[DFT-PBEsol] Ba2PI (R-3m, rhombohedral): elastic Debye temperature = 178.2 K
[DFT-PBEsol] Ag2ZnIn (I4/mmm, tetragonal): elastic Debye temperature = 182.7 K
[SevenNet-0 (machine-learned potential)] Sc2CoSiGe (C2/m, monoclinic): elastic Debye temperature = 356.3 K
[DFT-PBEsol] ordered Cd0.2Zn0.8Se0.2Te0.8 (R3m, rhombohedral): elastic Debye temperature = 212.6 K
[DFT (r2SCAN)] ZrIrGe (Pnma, orthorhombic): elastic Debye temperature = 373.7 K [experiment: Debye temperature = 374 K (polycrystal, calorimetric, T^3 term of low-temperature specific heat)]
[PET-OMAD-S (machine-learned potential)] InGaAl4Sb6 (Cm, monoclinic): elastic Debye temperature = 256.6 K
[MACE-MPA-0 (machine-learned potential)] Sc2TaNbO8 (Immm): elastic Debye temperature = 568.0 K
[PET-OMat-S (machine-learned potential)] Sr4Ca4MgAg3 (P1, triclinic): elastic Debye temperature = 162.3 K
[hybrid DFT (HSE06)] Pd2ZrSi2 (I4/mmm): elastic Debye temperature = 383.3 K
[DFT-PBEsol] Sc5ZrSb6 (C2/m): elastic Debye temperature = 296.8 K
[DFT-PBEsol] ordered Mg0.5Cd0.5S0.5Se0.5 (Pm, monoclinic): elastic Debye temperature = 229.3 K
[MACE-MPA-0+D3(BJ) (machine-learned potential)] ordered In0.2Ga0.2Al0.6P (Imm2, orthorhombic): elastic Debye temperature = 420.4 K